Formula  Symmetry  Theory  Cell volume per atom [Å³/atom]  measured
Ba$_2$PrSbO$_6$  No. 148  r2SCANh  15.9  -
HfTaB$_2$  No. 38  DFT (r2SCAN)  12.0  -
Sr2TaNb4O9  P4/mmm  DFT (r2SCAN)  13.0  -
Ca3SiO5  P63mc  DFT (r2SCAN)  13.6  Ca3SiO5 (Cm): volume 13.36 Å³/atom (diffraction)
BaRhSn4  Pmma  DFT (r2SCAN)  28.1  -
Mn$_3$Co$_2$RuAs$_3$  No. 38  DFT (r2SCAN)  13.7  -
Li$_3$AuS$_2$  No. 72  hybrid DFT (HSE06)  17.1  volume 17.04 Å³/atom (153 K, diffraction)
Zr3Mo3P2N  P-62m  DFT (r2SCAN)  15.0  -
LiCoAlF$_6$  No. 102  r2SCAN+U  10.3  -
tilasite (CaMg(AsO$_4$)F)  -  DFT (r2SCAN)  12.1  volume 12.11 Å³/atom (diffraction)
Hg$_5$Se$_4$S  No. 160  r2SCAN+rVV10  28.3  -
Ti2VMo2  R-3m  DFT (r2SCAN)  15.4  -
La5AuTe4  I4/m  r2SCAN+rVV10  33.0  -
Ta$_4$MoC$_4$  No. 87  r2SCAN+rVV10  11.8  -
Ti$_2$Pd$_3$  No. 63  DFT (r2SCAN)  15.4  volume 15.33 Å³/atom (diffraction)
Sn$_3$Sb$_4$  No. 166  r2SCAN+rVV10  29.2  -
Sc2VO5  P1  DFT (r2SCAN)  11.0  Sc2VO5 (I-4): volume 11.08 Å³/atom (296 K, diffraction)
CsKTiO$_3$  No. 15  DFT (r2SCAN)  18.0  -
BiSc$_3$Te$_2$  No. 71  r2SCAN+rVV10  25.7  -
Ca$_4$Al$_6$O$_{12}$Te  No. 217  DFT (r2SCAN)  16.7  -
Ti$_5$C$_4$N  No. 166  DFT (r2SCAN)  10.0  -
Sc$_2$SnO  No. 62  DFT (r2SCAN)  19.5  -
Fe$_9$O$_{10}$  No. 2  hybrid DFT (HSE06)  10.3  -
Li$_4$V$_3$OF$_{11}$  No. 1  r2SCAN+U  10.4  -
Ag$_2$GaAlS$_4$  No. 82  r2SCAN+rVV10  21.1  -
YSF  P63/mmc  r2SCAN+D4  19.6  volume 19.75 Å³/atom (diffraction)
Sn$_5$Se$_6$  No. 12  r2SCAN+rVV10  27.0  -
Ca$_3$CdTe$_4$  No. 215  DFT (r2SCAN)  42.0  -
ScHf$_2$N$_3$  No. 164  r2SCAN+rVV10  11.4  -
CuRh2Se4  Fd-3m  DFT (r2SCAN)  19.5  -
Ca$_3$Ac$_2$Ge$_4$  No. 14  DFT (r2SCAN)  28.0  -
Pd$_3$PtIn$_4$  No. 229  DFT (r2SCAN)  17.5  -